Computed values

Crystal & Space group & System & measured & Method & Remark & Result \\
\hline
tetragonal NiPt2Fe & P4/mmm & +1% (001) biaxial strain & - & PET-OMat-S (machine-learned potential) & without LO-TO splitting & top optical phonon 220 cm-1 \\
tetragonal AlGaP2 & P-4m2 & +1% biaxial strain in (001), no Poisson relaxation & - & TPSS & - & energy relative to the unstrained cell 2.207 meV/atom; mean in-plane stress, positive in tension 1.773 GPa \\
trigonal SnSi5 & P3m1 & - & - & PET-MAD-S 1.6 (machine-learned potential) & - & bulk modulus 76 GPa \\
trigonal Zn4HgCdSe6 & P3m1 & - & - & HSE06 & - & volume 25.1 Å³/atom \\
tetragonal CsFrAt2 & P4/mmm & - & - & optB86b-vdW & - & volume 50.9 Å³/atom \\
hexagonal IrTaGe & P-6m2 & - & IrTaGe (cubic half-Heusler (LiAlSi-type), F-43m): band gap = 1.64 eV (ceramic, 300 K, UV-vis diffuse reflectance) & r2SCAN & - & computed band gap 0.00 eV \\
orthorhombic Cu3Mg5 & Cmmm & - & - & TM & doubtful: it includes the strain energy of another functional's geometry & energy of formation 0.04 eV/atom \\
orthorhombic ZrAuAgLi2S4 & I222 & - & - & PET-OMAD-S+D3(BJ) (machine-learned potential) & without LO-TO splitting & top optical phonon 479 cm-1 \\
ZnTe & F-43m & - & volume = 28.22 Å³/atom (diffraction) & optB88-vdW & - & volume 30.4 Å³/atom \\
tetragonal Zn2W2Nb3Ta & I4mm & - & - & r2SCAN & - & computed band gap 0.00 eV \\
tetragonal Al3Ta2 & P4/m & - & - & optB88-vdW & - & density of states within about 0.2 eV of the Fermi level 0.463 states/eV per atom \\
tetragonal ZnPt2Sc & I4/mmm & - & - & MACE-MPA-0 (machine-learned potential) & - & energy of formation -0.98 eV/atom \\